HSE06 predicts that the (11-20) surface of Cd4SSeTe2 (space group R3m) (8.8 Å film) has a VBM depth below vacuum of 6.03 eV.
PBE predicts that the (0 0 1) surface plane of rock salt TlI (film thickness 3.6 Å) has a VBM depth below vacuum of 5.31 eV. Experiment gives TlI (Cmcm) an ionisation energy of 5.6 eV (photoelectric emission).
LDA gives the (1 1 0) surface plane of zinc blende ZnS (space group F-43m) (film thickness 5.8 Å) a VBM depth below vacuum of 6.27 eV. Measurements on the (110) surface of ZnS (F-43m) find an ionisation energy of 7.5 eV ((110) face, photoemission).
HSE06 predicts that the (10-10) surface of wurtzite InN (space group P63mc) (12.4 Å film) has a VBM depth below vacuum of 5.71 eV.